First-principles data

r2SCAN meta-GGA gives hexagonal Zr2AlN (space group No. 194) a Fermi velocity (RMS average) of 5.33 10⁵ m/s, a plasma frequency ωp along a of 4.27 eV, a plasma frequency ωp along b of 4.27 eV and a c-axis plasma energy ħω_p of 3.77 eV.
r2SCAN+U gives cubic LiFe2V3O8 (space group No. 212) a magnetic moment per atom of 0.29 μ_B/atom.
HSE06 hybrid DFT gives RuC (space group F-43m) a volume of 11.4 Å³/atom.
r2SCAN meta-GGA predicts that the rhombohedral Si2B7P7(11-20) surface (space group No. 160) has a specific surface energy of 1.97 J/m².
phonons alone in r2SCAN, at 300 K predicts that Na3CaAg8 (space group R3m) has an electron mean free path λ (300 K) of 18.0 nm.
r2SCAN meta-GGA predicts that cubic La12Rh6Bi (space group No. 204) has a volume of 29.8 Å³/atom.
r2SCAN meta-GGA gives rhombohedral SnGeTeSe (space group No. 160) (carriers: holes, per-atom: 0.1) a r2SCAN superconducting transition temperature at a doping of 0.1 holes per atom of 2.0 K, a superconducting critical temperature Tc at a hole doping of 0.1 per atom (anisotropic theory, r2SCAN) of 2.1 K, a λ (r2SCAN, 0.1 holes/atom) of 0.60 and an Allen–Dynes log-average phonon frequency (0.1 holes/atom, r2SCAN) of 8.4 meV.
r2SCAN meta-GGA gives cubic Ta3WRe2C (space group No. 227) a volume of 15.1 Å³/atom.
the Bethe-Salpeter equation for an X-ray absorption spectrum (on r2SCAN's bands) gives monoclinic (NF3)(CF4) (space group No. 7) a Bethe–Salpeter N 1s photoabsorption cross section at the lowest-energy peak of 24.47 Mb.
r2SCAN+rVV10 predicts that CaY2BiTe2 (space group Immm) has a magnetic moment per atom of 0.00 μ_B/atom.
r2SCAN meta-GGA predicts that orthorhombic Hf2SnO6 (space group No. 60) has a magnetic moment per atom of 0.00 μ_B/atom.
Experiment gives LiTa3O8 (C2/c) a volume of 11.41 Å³/atom (diffraction). HSE06 hybrid DFT predicts that M-LiTa3O8 has a volume of 11.5 Å³/atom.
HSE06+D3 gives tetragonal Ba2MgCd3As4 (space group No. 115) a theoretical VBM–CBM gap of 0.48 eV.
GW (G₀W₀@r2SCAN) predicts that rhombohedral HgGa2Si2Se2 (space group No. 166) (start: r²SCAN) has a theoretical VBM–CBM gap of 1.95 eV.
HSE06 hybrid DFT predicts that tetragonal Li2Ca4SbAsO2 (space group No. 123) has a theoretical VBM–CBM gap of 1.10 eV.
r2SCAN meta-GGA gives triclinic YBi7Ti6O24 (space group No. 1) a bulk modulus of 89 GPa.
r2SCAN meta-GGA gives the cubic NbW3(100) surface (space group No. 223) a work function Φ of 4.32 eV.
r2SCAN+rVV10 predicts that the cubic magnesium stannide(211) surface has a specific surface energy of 0.88 J/m².
r2SCAN meta-GGA gives cubic TaNb2Re (space group No. 225) a magnetic moment per atom of 0.00 μ_B/atom.
the bands' velocities (r2SCAN, with PBEsol's spin-orbit correction) predicts that Li2CuSn (space group F-43m) (spin-orbit: if heavy) has an unscreened plasma frequency (r2SCAN, spin-orbit corrected where applicable) of 6.72 eV.
r2SCAN meta-GGA gives tetragonal Li2PdAu (space group No. 123) a ρ(300 K) for 8 nm × 8 nm wire from r2SCAN of 15.9 uOhm cm.
Boltzmann equation in r2SCAN, with As's mass set to 12 gives tetragonal BC2As (space group No. 122) (temperature: 300, grain: 20, mass of: As, mass: 12.0) a direction-averaged κL (20 nm grains, 300 K, r²SCAN phonon BTE, one element's mass changed) of 37.52 W/(m K).
r2SCAN+U gives monoclinic KNi2CoO6 (space group No. 15) a bulk modulus of 76 GPa.
r2SCAN+rVV10 predicts that LiBe2GaSe4 (space group I-4) has a magnetic moment per atom of 0.00 μ_B/atom.
r2SCAN meta-GGA predicts that rhombohedral Hf2IrAl3 (space group No. 166) has a crystal density of 10.51 g cm⁻³, a formation energy with respect to competing phases of 5 meV atom⁻¹, a cohesion energy of 5.89 eV atom⁻¹ and a D(EF) of 0.50 per eV per atom.
G₀W₀@r2SCAN gives hexagonal TaMoN2 (space group No. 187) an excited-electron lifetime at 2 eV from one-shot GW of 3.3 fs, a G₀W₀ IMFP for 2 eV electrons of 0.9 nm, a G₀W₀ IMFP for 5 eV electrons of 0.8 nm, an inelastic lifetime τ of 2 eV holes in the G0W0 approximation of 11.4 fs and a hole λ_inel (2 eV, G₀W₀) of 4.0 nm.
G₀W₀@r2SCAN, with spin-orbit coupling where it matters, at 300 K gives spinel magnesium thioaluminate a m*_DOS (holes, G0W0) of 7.21 m_e.
r2SCAN meta-GGA gives the cubic WFe2Zn(111) surface (space group No. 225) a specific surface energy of 2.66 J/m².
r2SCAN meta-GGA gives the hexagonal tungsten phosphide(20-21) surface (space group No. 187) a specific surface energy of 2.20 J/m².
r2SCAN+U gives triclinic Na5Mn2AlF12 (space group No. 2) a magnetic moment per atom of 0.00 μ_B/atom.
Experiment gives GeO2 (P42/mnm) a volume of 9.20 Å³/atom (diffraction). B3LYP gives GeO2 (space group C2/m) a volume of 12.7 Å³/atom.
r2SCAN with independent particles and HSE06's gap, at 589 nm gives GdCr2SbO6 (space group Pc) (gap: HSE06, wavelength: 589, thickness: 500) a sub-direct-gap refractive index n(589 nm) of 2.42 and a birefringence at 589 nm (if below the direct band gap) of 0.077.